Computed values

We ran a learned potential, on a structure that the potential relaxed and DFT didn't on Rb2W4O13 in P2, no. 3 and found that its equilibrium volume V0 from ML force field relaxation only (no DFT relaxation) is 15.19 Å3/atom, its MLFF formation energy E_form of the MLFF-optimised structure without DFT re-optimisation is -2.293 eV/atom and its MLP-predicted formation energy with respect to competing phases for a structure relaxed by the MLP only, without DFT is 12 meV atom⁻¹.

When TiTc5 in P-62m is calculated with a learned potential, on a structure that the potential relaxed and DFT didn't, the equilibrium volume V0 from ML force field relaxation only (no DFT relaxation) is 14.49 Å3/atom, the MLFF formation energy E_form of the MLFF-optimised structure without DFT re-optimisation is 0.025 eV/atom and the MLP-predicted formation energy with respect to competing phases for a structure relaxed by the MLP only, without DFT is 211 meV atom⁻¹.

When SrNiZnSi in Cmcm, no. 63 is calculated with a learned potential, on a structure that the potential relaxed and DFT didn't, the equilibrium volume V0 from ML force field relaxation only (no DFT relaxation) is 19.36 Å3/atom, the MLFF formation energy E_form of the MLFF-optimised structure without DFT re-optimisation is -0.407 eV/atom and the MLP-predicted formation energy with respect to competing phases for a structure relaxed by the MLP only, without DFT is 39 meV atom⁻¹.

When CsCd2 in Cmcm is calculated with a learned potential, on a structure that the potential relaxed and DFT didn't, the equilibrium volume V0 from ML force field relaxation only (no DFT relaxation) is 34.19 Å3/atom, the MLFF formation energy E_form of the MLFF-optimised structure without DFT re-optimisation is -0.017 eV/atom and the MLP-predicted formation energy with respect to competing phases for a structure relaxed by the MLP only, without DFT is 35 meV atom⁻¹.

We ran a learned potential, on a structure that the potential relaxed and DFT didn't on Sr3BeTiN4 in Pnna and found that its equilibrium volume V0 from ML force field relaxation only (no DFT relaxation) is 15.16 Å3/atom, its MLFF formation energy E_form of the MLFF-optimised structure without DFT re-optimisation is -1.144 eV/atom and its MLP-predicted formation energy with respect to competing phases for a structure relaxed by the MLP only, without DFT is 38 meV atom⁻¹.

We ran a learned potential, on a structure that the potential relaxed and DFT didn't on caesium hexafluorohafnate in Fm-3m, no. 225 and found that its equilibrium volume V0 from ML force field relaxation only (no DFT relaxation) is 21.14 Å3/atom, its MLFF formation energy E_form of the MLFF-optimised structure without DFT re-optimisation is -3.664 eV/atom and its MLP-predicted formation energy with respect to competing phases for a structure relaxed by the MLP only, without DFT is 39 meV atom⁻¹. Measurements on Cs2HfF6 (P-3m1) find a volume of 19.65 Å³/atom (diffraction).

When BaSn4Sb5 in R-3m, no. 166 is calculated with a learned potential, on a structure that the potential relaxed and DFT didn't, the equilibrium volume V0 from ML force field relaxation only (no DFT relaxation) is 30.32 Å3/atom, the MLFF formation energy E_form of the MLFF-optimised structure without DFT re-optimisation is -0.219 eV/atom and the MLP-predicted formation energy with respect to competing phases for a structure relaxed by the MLP only, without DFT is 88 meV atom⁻¹.

When SrAs2 in Pmmn is calculated with a learned potential, on a structure that the potential relaxed and DFT didn't, the equilibrium volume V0 from ML force field relaxation only (no DFT relaxation) is 27.39 Å3/atom, the MLFF formation energy E_form of the MLFF-optimised structure without DFT re-optimisation is -0.789 eV/atom and the MLP-predicted formation energy with respect to competing phases for a structure relaxed by the MLP only, without DFT is 106 meV atom⁻¹.

When Zr3CdAl in P2/m, no. 10 is calculated with a learned potential, on a structure that the potential relaxed and DFT didn't, the equilibrium volume V0 from ML force field relaxation only (no DFT relaxation) is 20.61 Å3/atom, the MLFF formation energy E_form of the MLFF-optimised structure without DFT re-optimisation is -0.230 eV/atom and the MLP-predicted formation energy with respect to competing phases for a structure relaxed by the MLP only, without DFT is 72 meV atom⁻¹.

When BaAuH2 in I4/mcm, no. 140 is calculated with a learned potential, on a structure that the potential relaxed and DFT didn't, the equilibrium volume V0 from ML force field relaxation only (no DFT relaxation) is 16.71 Å3/atom, the MLFF formation energy E_form of the MLFF-optimised structure without DFT re-optimisation is -0.396 eV/atom and the MLP-predicted formation energy with respect to competing phases for a structure relaxed by the MLP only, without DFT is 96 meV atom⁻¹.

We ran a learned potential, on a structure that the potential relaxed and DFT didn't on Y2CuCl2 in P-3m1, no. 164 and found that its equilibrium volume V0 from ML force field relaxation only (no DFT relaxation) is 24.81 Å3/atom, its MLFF formation energy E_form of the MLFF-optimised structure without DFT re-optimisation is -1.424 eV/atom and its MLP-predicted formation energy with respect to competing phases for a structure relaxed by the MLP only, without DFT is 106 meV atom⁻¹.

We ran a learned potential, on a structure that the potential relaxed and DFT didn't on AgPrI4 in I4_1/a, no. 88 and found that its equilibrium volume V0 from ML force field relaxation only (no DFT relaxation) is 36.00 Å3/atom, its MLFF formation energy E_form of the MLFF-optimised structure without DFT re-optimisation is -1.157 eV/atom and its MLP-predicted formation energy with respect to competing phases for a structure relaxed by the MLP only, without DFT is 47 meV atom⁻¹.

We ran a learned potential, on a structure that the potential relaxed and DFT didn't on RhTeCl in C2/m and found that its equilibrium volume V0 from ML force field relaxation only (no DFT relaxation) is 22.73 Å3/atom, its MLFF formation energy E_form of the MLFF-optimised structure without DFT re-optimisation is -0.641 eV/atom and its MLP-predicted formation energy with respect to competing phases for a structure relaxed by the MLP only, without DFT is -25 meV atom⁻¹.

We ran a learned potential, on a structure that the potential relaxed and DFT didn't on CaIrAl in Cmcm, no. 63 and found that its equilibrium volume V0 from ML force field relaxation only (no DFT relaxation) is 19.78 Å3/atom, its MLFF formation energy E_form of the MLFF-optimised structure without DFT re-optimisation is -0.633 eV/atom and its MLP-predicted formation energy with respect to competing phases for a structure relaxed by the MLP only, without DFT is 31 meV atom⁻¹.

When Re2Si in Pnma, no. 62 is calculated with a learned potential, on a structure that the potential relaxed and DFT didn't, the equilibrium volume V0 from ML force field relaxation only (no DFT relaxation) is 13.72 Å3/atom, the MLFF formation energy E_form of the MLFF-optimised structure without DFT re-optimisation is -0.202 eV/atom and the MLP-predicted formation energy with respect to competing phases for a structure relaxed by the MLP only, without DFT is 25 meV atom⁻¹.

We ran a learned potential, on a structure that the potential relaxed and DFT didn't on NaMgBi in P6_3mc, no. 186 and found that its equilibrium volume V0 from ML force field relaxation only (no DFT relaxation) is 27.18 Å3/atom, its MLFF formation energy E_form of the MLFF-optimised structure without DFT re-optimisation is -0.473 eV/atom and its MLP-predicted formation energy with respect to competing phases for a structure relaxed by the MLP only, without DFT is 33 meV atom⁻¹.